{"compound": "MoNb2C", "space_group": "Cmcm", "system": "on the lattice of MoCr2C", "method": "DFT (r2SCAN)", "N(E) within ~0.2 eV of E_F [states/eV per atom]": 0.421}
{"compound": "C2 Hf3 Zr1", "space_group": "Pm, no. 6", "method": "DFT-PBEsol", "volume per atom [Å3/atom]": 16.2}
{"compound": "Ga1 N2 Y1", "space_group": "P-3m1, no. 164", "method": "MACE-MPA-0+D3(BJ) (machine-learned potential)", "bulk elastic modulus [GPa]": 114}
{"compound": "F6 Sb1 Tl1", "space_group": "R-3, no. 148", "system": "in the TlUF6 lattice", "method": "HSEsol", "computed smallest direct gap [eV]": 5.737}
{"compound": "Al1 Ga2 P3", "space_group": "Cm, no. 8", "system": "Cm-ordered, unlike-pair fraction 39%", "method": "MS2", "remark": "doubtful: it includes the strain energy of another functional's geometry", "energy difference ΔE with respect to the Cm arrangement having 44% dissimilar-atom pairs [meV/atom]": -0.067}
{"compound": "Cr1 La1 Ru1 Si2", "space_group": "I-4m2, no. 119", "method": "DFT (LDA)", "computed E_gap [eV]": 0.00}
{"compound": "Al2 C1 Ce2 Ru2", "space_group": "C2/m, no. 12", "system": "-1.5% axial strain in the [100] direction", "method": "r2SCAN+SOC", "N(E) within ~0.2 eV of E_F [states/eV per atom]": 1.354, "maximum site-projected spin moment [μB]": 0.674, "maximum on-site orbital magnetic moment (absolute value) [μB]": 0.245}
{"compound": "C28H32CdO9", "space_group": "C2, no. 5", "system": "at p = 1.5 GPa", "method": "r2SCAN+rVV10", "electron band mass [m_e]": 2.86}
{"compound": "Co5Cu", "space_group": "P2/m", "system": "-3% biaxial strain in the (010) plane", "method": "DFT-PBEsol", "computed E_gap [eV]": 0.00}
{"compound": "Mg2AgF5", "space_group": "Cmcm", "system": "+1% biaxial strain in the (001) plane", "method": "DFT-PBEsol", "elastic strain energy [meV/atom]": 0.998, "average in-plane normal stress (+ tensile, − compressive) [GPa]": 1.272}
{"compound": "S2 Se2 V5", "space_group": "C2/m, no. 12", "system": "biaxial ε_∥ = +2.4%, (001) plane", "method": "DFT (r2SCAN)", "volume per atom [Å3/atom]": 15.4}
{"compound": "Cr1 Pt5", "space_group": "P4/mmm, no. 123", "system": "biaxial ε_∥ = -0.5%, (001) plane", "method": "DFT-PBEsol", "volume per atom [Å3/atom]": 14.3}
{"compound": "Co1 Ir1 Pt1 Ti1", "space_group": "F-43m, no. 216", "method": "PBEsol+SOC", "N(E) within ~0.2 eV of E_F [states/eV per atom]": 1.442, "maximum site-projected spin moment [μB]": 1.309, "maximum on-site orbital magnetic moment (absolute value) [μB]": 0.061}
{"compound": "La2PdAs2", "space_group": "P63/mmc", "method": "DFT (r2SCAN)", "cell length a [Å]": 4.399, "lattice constant c [Å]": 15.15, "density [g/cc]": 6.986, "mean distance to the closest neighbouring atom [Å]": 2.880, "minimum distance from La to its nearest neighbors [Å]": 3.106, "longest La bond length in the first coordination shell [Å]": 3.232}
{"compound": "Ni1 O4 Sr3", "space_group": "R-3c, no. 167", "system": "in the Ba3NiO4 lattice", "method": "DFT-PBEsol", "maximum site-projected spin moment [μB]": 1.281}
{"compound": "Ag5 Ni1 Sn2", "space_group": "R3m, no. 160", "method": "hybrid DFT (HSE06)", "volume per atom [Å3/atom]": 17.9}
{"compound": "PbSe", "space_group": "Pm-3m", "method": "DFT-PBEsol", "formation energy from the elements [eV atom⁻¹]": -0.34, "lab value": "PbSe (Fm-3m): formation enthalpy = -102.9 kJ/mol (298 K)"}
{"compound": "Cd1 Hg2 Mg1 Te4", "space_group": "P3m1, no. 156", "method": "DFT (r2SCAN)", "volume per atom [Å3/atom]": 35.1}
{"compound": "Fe5 Si1 Sn2", "space_group": "Cmmm, no. 65", "method": "BEEF-vdW", "remark": "not the ground state", "total magnetic moment per atom [Bohr magnetons per atom]": 0.22}
{"compound": "Co2 Fe1 Ni1", "space_group": "P2/m, no. 10", "method": "DFT (r2SCAN)", "remark": "doubtful: it includes the strain energy of another functional's geometry", "formation energy from the elements [eV atom⁻¹]": -0.04}
{"compound": "Fe2 Sn1", "space_group": "P-3m1, no. 164", "system": "ferromagnetically ordered", "method": "RPA@PBEsol", "remark": "doubtful: it includes the strain energy of another functional's geometry", "formation energy from the elements [eV atom⁻¹]": 0.13}
{"compound": "gamma-CsPbI3", "space_group": "Pnma, no. 62", "system": "(001) biaxial strain, ε_∥ = +1.5%, ε_⊥ = 0", "method": "M06-SX", "computed E_gap [eV]": 3.44}
{"compound": "NaGaP", "space_group": "C2/m", "method": "DFT-PBEsol", "electron band mass [m_e]": 0.15}
{"compound": "Ag1 Ga1 Se2", "space_group": "Fdd2, no. 43", "method": "MACE-MPA-0 (machine-learned potential)", "volume per atom [Å3/atom]": 25.8, "lab value": "Ag1 Ga1 Se2 (I-42d): volume = 24.42 Å³/atom (diffraction)"}
{"compound": "Fe8Al3", "space_group": "R-3m", "system": "no spin", "method": "DFT (r2SCAN)", "N(E) within ~0.4 eV of E_F [states/eV per atom]": 1.723, "energy relative to the ferromagnetically initialized state [meV per Fe atom]": 838.3}
{"compound": "Sn1 Zn7", "space_group": "Fm-3m, no. 225", "method": "optB88-vdW+SOC", "N(E) within ~0.2 eV of E_F [states/eV per atom]": 0.303}
{"compound": "Co1 Fe2 Ni1", "space_group": "P4/mmm, no. 123", "system": "biaxial ε_∥ = -1.5%, (110) plane", "method": "EAM (force field)", "remark": "doubtful: it relaxed to a cell whose proportions differ from the given one's by over 8%", "elastic strain energy [meV/atom]": 5.236, "average in-plane normal stress (+ tensile, − compressive) [GPa]": -5.066}
{"compound": "Na1 O5 P1 Zr1", "space_group": "C2/c, no. 15", "method": "hybrid DFT (HSE06)", "volume per atom [Å3/atom]": 12.9}
{"compound": "RuPtGe2Si2", "space_group": "R-3m", "method": "SevenNet-l3i5 (machine-learned potential)", "lowest optical phonon frequency at Γ (imaginary shown as negative) [cm⁻¹]": 32.43}
{"compound": "normal spinel MgAl2O4", "system": "ε = +1.5% along [111], all other strain components zero", "method": "MACE-MPA-0 (machine-learned potential)", "elastic strain energy [meV/atom]": 2.488, "applied uniaxial stress (σ > 0 for tension) [GPa]": 5.416}
{"compound": "F5 Ga1 Zn1", "space_group": "Immm, no. 71", "system": "-1.5% axial strain in the [100] direction", "method": "hybrid DFT (HSE06)", "computed E_gap [eV]": 6.45}
{"compound": "Ti7Ru", "space_group": "I4/mmm", "method": "hybrid DFT (HSE06)", "N(E) within ~0.2 eV of E_F [states/eV per atom]": 1.125}